chromium tantalum telluride Cr₂TaTe₆ (C2/m) by r²SCAN+rVV10 => unscreened plasma frequency 2.13 eV, Fermi velocity v_F (rms) 4.01 ×10⁵ m/s, product of electrical resistivity ρ and carrier mean free path λ 45.9 ×10⁻¹⁶ Ω m², lowest Drude plasma frequency 1.53 eV, ω_p,max 2.75 eV, resistivity scaling figure of merit ρλ for the best axis 28.8 ×10⁻¹⁶ Ω m²
Nd2Ti2O5S2 (I4/mmm) by DFT (r2SCAN) => average QTAIM atomic volume of Nd 16.1 Å3, average QTAIM atomic volume of Ti 7.5 Å3, average QTAIM atomic volume of O 14.8 Å3, average QTAIM atomic volume of S 24.2 Å3
BaMgCu intermetallic (P6̄2m) by DFT (r2SCAN) => mean Bader effective charge Q_B of Ba 1.03 e, mean Bader effective charge Q_B of Mg 0.75 e, mean Bader effective charge Q_B of Cu -1.78 e
LaPt₅Sn₂ intermetallic (Immm) by DFT (r2SCAN) => La 5d projected DOS at the Fermi level (states/eV per La atom) 0.50, La 4f projected DOS at the Fermi level (states/eV per La atom) 0.087, Pt 5d projected DOS at the Fermi level (states/eV per Pt atom) 0.51, Sn 5s projected DOS at the Fermi level (states/eV per Sn atom) 0.054, Sn 5p projected DOS at the Fermi level (states/eV per Sn atom) 0.47
La₃Y₂Ag₃ intermetallic (Immm) by DFT (r2SCAN) => elastic stiffness C44 12.2 GPa, elastic stiffness C55 24.3 GPa, elastic stiffness C66 27.6 GPa
copper platinum telluride CuPtTe₄ (P2/m) by r²SCAN+rVV10 => average QTAIM atomic volume of Cu 13.5 Å3, average QTAIM atomic volume of Pt 20.3 Å3, average QTAIM atomic volume of Te 30.4 Å3
Mg₃NbPt₁₂ intermetallic (P4/mmm) by DFT (r2SCAN) (remark: metallic, and in good metals electrons carry most of the heat) => Pugh's ductility index (B/G) 2.31, v_l 4.51 km/s, speed of sound (transverse waves) 2.36 km/s, average speed of sound 2.64 km/s, Debye temperature (Θ_D) 317 K, glass limit of κ_lat 0.83 W m⁻¹ K⁻¹
scandium gallium oxide Sc₃Ga₅O₁₂ (Ia3̄d) by DFT (r2SCAN) => mean Bader effective charge Q_B of Sc 2.16 e, mean Bader effective charge Q_B of Ga 1.95 e, mean Bader effective charge Q_B of O -1.35 e
PtSi (P63/mmc) by DFT (r2SCAN) => unscreened plasma frequency 7.55 eV, Fermi velocity v_F (rms) 10.6 ×10⁵ m/s, product of electrical resistivity ρ and carrier mean free path λ 9.32 ×10⁻¹⁶ Ω m², lowest Drude plasma frequency 6.24 eV, ω_p,max 8.13 eV, resistivity scaling figure of merit ρλ for the best axis 8.07 ×10⁻¹⁶ Ω m² [observed: PtSi (Pnma): plasma energy 3.69 eV (film, IR ellipsometry)]
CaLaPd5Sn2 (P4/mmm) by DFT (r2SCAN) => V_zz at the Ca nucleus -0.91 ×10²¹ V/m², η_Q(Ca) 0.00, unsigned quadrupole coupling constant (QCC) of Ca 0.899 MHz, highest Ca NQR frequency 0.193 MHz, V_zz at the La nucleus 2.95 ×10²¹ V/m², η_Q(La) 0.00
CrVO4-type titanium(III) orthophosphate by r²SCAN+U => net magnetization 0.00 μB per atom
HfRhPt6 (P4/mmm) by DFT (r2SCAN) => mean Bader effective charge Q_B of Hf 2.00 e, mean Bader effective charge Q_B of Rh 0.27 e, mean Bader effective charge Q_B of Pt -0.38 e
LaHoH2I4 (P-6m2) by r²SCAN+rVV10 => m*_DOS (electrons) 2.7 m_e, effective density of states in the conduction band at 300 K 1.1e+20 cm⁻³, gap to the next-higher conduction band 0.41 eV, effective mass (holes) 2.2 m_e, valence band DOS mass 4.8 m_e, valence-band effective DOS at 300 K 2.6e+20 cm⁻³
RbLuS₂O₈ (P2/c) by DFT (r2SCAN) => unsigned quadrupole coupling constant (QCC) of Lu 599 MHz, highest Lu NQR frequency 118 MHz, V_zz at the S nucleus -2.95 ×10²¹ V/m², η_Q(S) 0.95, unsigned quadrupole coupling constant (QCC) of S 4.94 MHz, highest S NQR frequency 2.82 MHz
cesium silver manganese telluride CsAgMnTe₃ (P2₁/m) by r²SCAN+rVV10 => 5p orbital population per Cs atom (occupied states) 6.0, occupied Cs 5p band center relative to the Fermi level -9.12 eV, 4d orbital population per Ag atom (occupied states) 9.9, occupied Ag 4d band center relative to the Fermi level -4.36 eV, 3d orbital population per Mn atom (occupied states) 5.5, occupied Mn 3d band center relative to the Fermi level -3.52 eV
C₁₅H₁₁Cl₂NO₄ (P1̄) by r²SCAN+rVV10 => calculated E_g^dir 1.97 eV
ZnCu₂SiTe₂Se₂ (C2) by DFT (r2SCAN) => energy offset between the first and second valence bands 0.00 eV
lithium cerium nitride LiCe₂N₃ (Immm) by DFT (r2SCAN) => heat of formation -1.38 eV per atom
Y₂Ni₃AuSn₄ intermetallic (P4̄m2) by DFT (r2SCAN) => 4d orbital population per Y atom (occupied states) 2.1, occupied Y 4d band center relative to the Fermi level -2.36 eV, 3d orbital population per Ni atom (occupied states) 9.0, occupied Ni 3d band center relative to the Fermi level -1.87 eV, 5d orbital population per Au atom (occupied states) 9.6, occupied Au 5d band center relative to the Fermi level -5.42 eV
Cs2RbCd2Cl7 (I4/mmm) by r²SCAN with spin–orbit coupling => energy separation of the spin-split valence bands 0.00 meV, valence-band linear Rashba/Dresselhaus spin-splitting coefficient 0.00 eV Å, spin splitting Δ_CB 0.00 meV, k-linear conduction-band spin-splitting coefficient 0.00 eV Å
SrAu₂Zn intermetallic (Pnma) by DFT (r2SCAN) => d_NN(Au–Zn) 2.64 Å, d_NN(Sr–Zn) 3.21 Å
dysprosium manganese gallium silicide Dy₃Mn₃Ga₂Si (P6̄2m) by DFT (r2SCAN) => unscreened plasma frequency 1.67 eV, Fermi velocity v_F (rms) 2.02 ×10⁵ m/s, product of electrical resistivity ρ and carrier mean free path λ 43.0 ×10⁻¹⁶ Ω m², lowest Drude plasma frequency 0.83 eV, ω_p,max 2.64 eV, resistivity scaling figure of merit ρλ for the best axis 18.9 ×10⁻¹⁶ Ω m²
bismuth cobalt titanium oxide Bi₂CoTiO₆ (Pm) by r²SCAN+U => energy above the hull (EAH) 45 meV/atom, mass density 7.44 g/cm3, SOC-corrected formation energy -1.818 eV per atom
Sr₂Pd₅In₃ intermetallic (Ibam) by DFT (r2SCAN) => worst-axis resistivity scaling figure of merit ρ_0 × λ 29.7 ×10⁻¹⁶ Ω m²